With LDA (VWN), we obtain for Heusler Co₂MnGa a net magnetic moment μ of 1.02 Bohr magnetons per atom. Experiment gives it a saturation moment per atom of 1.01 μB (L21, spontaneous magnetisation at 4.2 or 5 K).
Calculations on ThO2 (Fm-3m) (+2% biaxial strain in the (001) plane) with DFT (LDA) (remark: doubtful) yield a CBM effective mass of 1.48 m₀.
Calculations on GaAlO3 (R3) (on the lattice of InAlO3) with DFT-PBE yield a theoretical band gap of 2.50 eV. When GaAlO3 (alloy, R-3c) is measured, the band gap is 6.45 eV (film, XPS energy-loss onset).
Calculations on hafnium titanate (C2/m, no. 12) (biaxially strained by +1.6% in the (001) plane) with DFT-PBEsol (remark: doubtful) yield a hole effective mass (harmonic mean over directions) of 1.944 m₀ and a strain energy per atom of 5.541 meV per atom.